## PdYMg [#62]
DFT-PBEsol results
K_0: 77 GPa

## triiron silicide [#225]
DFT-r2SCAN results
DOS near E_F (about ±0.4 eV): 0.701 states/eV per atom
spin polarization near E_F: -33.14 %
highest spin magnetic moment among all atomic sites: 2.573 μB
measured: ordered moment 1.35 μB (DO3 ordered, for Fe, polarized neutron diffraction)

## ZnSc4S2 [#11], Cl_S center, sublattice concentration 1/8
DFT (LDA) results
DOS near E_F (about ±0.4 eV): 0.718 states/eV per atom

## MnCa2Br6 [#12], two-dimensional (2D) nanosheet, 1L nanosheet
SCAN results
direction-averaged hole mass m_h (harmonic mean): 1.191 m_0
highest spin magnetic moment among all atomic sites: 4.529 μB

## SnSr2Te3 [#15]
SOGGA results
remark: doubtful: it includes the strain energy of another functional's geometry
formation energy per atom: -1.2 eV/atom

## CuSr2 [#12], (0 1 0) surface plane, 4.3 Å thick film
r2SCAN+D3(BJ)-ATM results
work function Φ: 2.5 eV

## SnTi5 [#65], (1 0 0) surface plane, 6.0 Å thick film
DFT-PBEsol results
work function Φ: 4.0 eV

## RhNb [#123], Ag_Rh center, sublattice concentration 1/16
DFT-PBEsol results
DOS near E_F (about ±0.4 eV): 0.824 states/eV per atom

## Nb3Si2 [#127], (1 0 0) surface plane, 16.8 Å thick film
DFT-PBEsol results
work function Φ: 4.4 eV

## GaAl7Sb8 [Cm], neutral Sb vacancy (site 4 of 8), 32-atom cell
DFT-r2SCAN results
mean outward NN displacement Δr around the defect: -0.276 Å
max. displacement of host atoms: 0.847 Å

## Sn5Ge4Si3 [P3m1], Al substituting for Ge (next to 1 Ge and 3 Sn), 1 in 12
DFT-r2SCAN results
unit-cell parameter a: 4.206 Å
c lattice constant: 21.10 Å
doped-site bond distance d_avg, averaged over the 4 nearest neighbours: 2.584 Å
change in average atomic volume: -0.214 %

## Ge9C [#8], (0 1 0) surface plane, 5.8 Å thick film
DFT-r2SCAN results
surface energy: 1.0 J/m^2

## Ni3YSi2 [#194], neutral V_Y center, supercell size: 36 atoms
TPSS results
DOS near E_F (about ±0.4 eV): 0.585 states/eV per atom

## CrTi3N4 [#166], (11-20) surface plane, 5.9 Å thick film
DFT-r2SCAN results
remark: doubtful
surface energy: 2.8 J/m^2

## CoPS [Pmn21], (010) surface, 4.4 Å film
DFT-r2SCAN results
surface energy: 1.6 J/m^2

## La2AsSb [P4/mmm], (110) surface, 15.7 Å film
r2SCAN+D3(BJ)-ATM results
surface energy: 0.7 J/m^2